Calculated properties

According to PBE+D3, orthorhombic Nb6K4O17 [Pna21] has a highest zone-centre mode frequency (LO/TO splitting included) of 917 1/cm.
According to r2SCAN+D3, pyrite CoS2 has a C33 of 204 GPa, a C44 of 80.9 GPa and a C66 of 80.9 GPa.
At the revPBE+D3 level, cubic BaSnO3 [Pm-3m] shows an ε(0) of 22.5. In experiments on it, the static permittivity is 18 (cubic perovskite).
According to r2SCAN+rVV10, c-In2O3 has a lattice parameter along the a axis of 10.129 Å. In the lab, it shows a = 10.117 Å (cubic bixbyite, single crystal, flux-grown).
According to r2SCAN+D4, orthorhombic CuSm2BaO5 [Pnma] (remark: 4f moments left out) has a spin magnetic moment μS on the copper atom of 0.62 μB.
According to r2SCAN0, Sc2Co [I4/mcm] has a lattice parameter along the a axis of 6.429 Å and a cell length c of 5.944 Å. Measurements on it find a = 6.374, c = 5.616 Å (CuAl2 type).
At the r2SCAN+rVV10, corrected for spin-orbit coupling level, Pb2MnO4 [P-421c] shows an E_form of -1.59 eV/atom.
According to revPBE+D3, NbSbO4 [Pna21] has a volume per atom of 13.5 Å^3/atom. Experimentally, it has a volume of 13.47 Å³/atom (diffraction).
According to PET-OMATPES (a learned potential that was trained on r2SCAN), at its own relaxed structure and not DFT's, CsCl-type CuSc has an E_form of -0.27 eV/atom.
At the r2SCAN+rVV10 level, hexagonal Fe12SrO19 [P63/mmc] shows a net spin moment of 0.62 μ_B/atom. As measured, it has a saturation moment per atom of 0.625 μB (0 K, derived from saturation polarization).
At the BLYP level, Y3Ga5O12 [Ia-3d] shows a clamped-ion dielectric permittivity ε(∞) of 4.13. As measured, it has an electronic permittivity of 3.72 (garnet).
According to r2SCAN, columbite-(Mn) (Nb2MnO6) has a volume per atom of 11.7 Å^3/atom. Experiment gives it a volume of 11.73 Å³/atom (diffraction).
At the SCAN level, tetragonal SnGa4Ba4Se12 [P-421c] shows a theoretical energy gap of 1.83 eV. In the lab, it shows a band gap of 2.16 eV (tetragonal).
At the revPBE level, hexagonal GaInO3 shows a volume per atom of 12.2 Å^3/atom. Experimentally, it has a volume of 11.42 Å³/atom (diffraction).
At the LAK level, Cu3Mg(OH)6Cl2 [P-3m1] shows a vL of 5.21 km/s, a speed of sound (shear) of 2.93 km/s and a TD of 429 K.
According to BLYP, orthorhombic Fe2MgO4 [Imma] has a spin magnetic moment μS on the iron atom of 3.45 μB. Experiment gives Fe2MgO4 (spinel, Fd-3m) an ordered moment of 2.48 μB (for Fe, Fe3+ on octahedral B site, 14 mol% Mg on A sites, neutron diffraction).